Simulation summary

At the PW91 level, a (100)-oriented HfNi2Si2 surface in I4/mmm, #139 (3.7 Å film) shows a calculated bandgap of 0.00 eV.
According to GGA-PBE, a neutral Zr-on-Ge antisite (Zr_Ge) (site 2 of 2) in Ge2HfO8Zr in I-4, #82 (24-atom cell, from the pure elements) (remark: doubtful) has a defect formation enthalpy ΔHf of -4.93 eV.
According to GGA-PBEsol, Bi substituting for Ta in TaW2N3 in R32 (under +2% of biaxial strain in the (0001) plane, 1 in 4) has a substitutional energy of 6.06 eV.
At the TPSS level, ordered SnS0.5Se1.5 in Cm, #8 (remark: doubtful) shows a direction-averaged hole mass mh (harmonic mean) of 0.486 m_e.
At the GGA-PBE level, Si substituting for B in calcite-type GaBO3 in R-3c (1 in 8) shows a length of lattice vector a of 4.679 angstrom, a lattice parameter c of 14.58 angstrom, an average distance from the dopant site to its 3 nearest neighbors of 1.668 angstrom and a relative change in volume per atom of 3.400 %.
According to HSEsol, substitutional Cl on the O site (Cl_O) (next to 2 Zn) in O4Sn3Zn in Pmm2, #25 (1 in 16) (remark: doubtful) has a cell spin magnetic moment of 0.500 μB and a largest local magnetic moment (spin contribution) of 0.015 μB.
According to revPBE+D3(BJ), a 2D slab of S3Se4Sn4Te in P3m1, #156 (1 layer) has a calculated direct band gap of 0.795 eV.
According to rVV10, GaInSSe in P6_3mc, #186 has a calculated direct band gap of 0.453 eV.
According to r²SCAN, the (0001) surface of Ni3S2 in R32 (4.7 Å film) has an average DOS within approximately ±0.2 eV of the Fermi level of 1.157 states/eV per atom.
According to GGA-PBEsol, the (100) surface of ZrCuSiP in P4/nmm (5.3 Å film) has a vacuum work function of 4.69 eV.
At the GGA-PBEsol level, substitutional P on the Te site (P_Te) in a sheet of Te2W (1 in 24) (remark: doubtful: the moment doesn't fit the electron count, so bands are partly filled on this k-mesh) shows a cell spin magnetic moment of 0.885 μB and a largest local magnetic moment (spin contribution) of 0.072 μB.
According to r2SCAN+D3(BJ), a 2D slab of CdMoO6Te in P-42_1m, #113 (2 layers) has an average nearest-neighbor distance ⟨dNN⟩ of 1.863 angstrom, a separation of the outermost nuclei along the surface normal of 16.86 angstrom and an average spacing between neighboring layers of 9.064 angstrom.
According to r²SCAN, a (110)-oriented Ba2H6Pt surface in Cmce, #64 (5.4 Å film) has an electron affinity of 1.39 eV.
According to r²SCAN, the (110) surface of CoPtAgAl in F-43m (8.6 Å film) (remark: doubtful) has an average DOS within approximately ±0.2 eV of the Fermi level of 0.436 states/eV per atom and a largest local magnetic moment (spin contribution) of 1.858 μB.
At the HSE06@PBE level, a (11-20)-oriented Al2InSb3 surface in P3m1, #156 (4.5 Å film) shows a calculated bandgap of 1.89 eV.
According to r²SCAN, a (110)-oriented ordered PbSe0.5Te0.5 surface in P4mm, #99 (12.7 Å film) has an average nearest-neighbor distance ⟨dNN⟩ of 2.924 angstrom, a film thickness (nucleus to nucleus) of 9.894 angstrom and a minimum interatomic distance of 2.829 angstrom.
According to PBE+D3(BJ), a 2D slab of NbS4V in Pm, #6 (1 layer) has an average DOS within approximately ±0.2 eV of the Fermi level of 0.485 states/eV per atom, a spin polarisation in the vicinity of the Fermi level of -22.69 % and a largest local magnetic moment (spin contribution) of 0.986 μB.
In experiments on Na3BiO4 (P2/c), the volume is 13.08 Å³/atom (diffraction). At the MACE-MPA-0 (machine-learned potential) level, Na3BiO4 in P2/c shows a V/N of 13.7 Å³/atom.
According to BLYP, Pb2Bi2Fe2ZrTiO12 in C2 (remark: not the ground state) has a largest local magnetic moment (spin contribution) of 3.537 μB.
According to GGA-PBEsol, a (100)-oriented AlAs2Ga2Sb surface in Pmn2_1, #31 (4.1 Å film) has an ionization potential (IP) of 5.23 eV.
According to GGA-PBEsol, Nb substituting for V in Pt2Mo-type VNi2 in Immm (under -0.5% of biaxial strain in the (100) plane, 11.1% Nb) has an average DOS within approximately ±0.4 eV of the Fermi level of 0.848 states/eV per atom.
At the PBE0 level, a neutral N interstitial in ScGaAlN3 in P3m1 (36-atom cell) (remark: doubtful) shows a calculated width of the largest electronic gap close to EF of 2.763 eV.
At the r²SCAN level, As substituting for Se in MoSSe in P-6m2 (1 in 8) (remark: doubtful: the moment doesn't fit the electron count, so bands are partly filled on this k-mesh) shows a cell spin magnetic moment of 0.875 μB and a largest local magnetic moment (spin contribution) of 0.127 μB.
According to GGA-PBE, a (001)-oriented CTa2 surface in Fd-3m, #227 (8.8 Å film) has a vacuum work function of 4.01 eV.
According to LDA, a (11-20)-oriented ordered Mg0.5Cd0.5S surface in P3m1, #156 (4.0 Å film) has an electron affinity of 3.78 eV.
At the HSE06@PBE level, a (100)-oriented HfO4Sn surface in Cmmm, #65 (13.6 Å film) shows an ionization potential (IP) of 8.77 eV.
Experimentally, undoped AlSb (zincblende, F-43m) has a band gap of 1.62 eV. According to GGA-PBEsol, substitutional Si on the Al site (Si_Al) in AlSb in P3m1, #156 (1 in 18) has a calculated width of the largest electronic gap close to EF of 0.353 eV and a calculated gap between the highest occupied and lowest unoccupied levels of 0.000 eV.
According to PET-MAD-S 1.6+D3(BJ) (machine-learned potential), a 2D slab of SSeSn in Cm, #8 (1 layer) has a formation energy from the elements of -0.44 eV atom⁻¹.
According to r2SCAN+D3(BJ)-ATM, a (110)-oriented N5Sc3Y2 surface in I4/mmm, #139 (9.4 Å film) has an ionization potential (IP) of 3.36 eV.
According to GGA-PBE, a (10-10)-oriented hexagonal B2Re surface (7.5 Å film) has an average DOS within approximately ±0.2 eV of the Fermi level of 0.301 states/eV per atom.
According to optB86b-vdW, L12 MnPt3 in Pm-3m (remark: doubtful: it includes the strain energy of another functional's geometry) has a formation energy from the elements of -0.31 eV atom⁻¹.
At the LDA+U level, substitutional Co on the Mn site (Co_Mn) in H2MnO2 in C2/m, #12 (1 in 6) shows a cell spin magnetic moment of 2 μB and a largest local magnetic moment (spin contribution) of 4.589 μB.